First-principles data

MgNaN [#129] by r2SCAN -> volume 13.5 Å³/atom
GeTa2Te4 [#14] by r2SCAN+rVV10 -> volume 26.5 Å³/atom
TaAlN2 [#194] by r2SCANh -> volume 9.3 Å³/atom
Sn2Co3Zr2 [#160] by r2SCAN -> volume 16.9 Å³/atom
Ba5Sb2O2 [#38] by r2SCAN -> volume 33.5 Å³/atom
Y4As3Te [#221] by r2SCAN -> volume 25.8 Å³/atom
BiZr [#194] by r2SCAN+rVV10 -> volume 27.0 Å³/atom; vs measured: BiZr (Cmcm): volume = 24.80 Å³/atom (293 K, diffraction)
Sc6SiS5 [#12] by r2SCAN -> volume 18.2 Å³/atom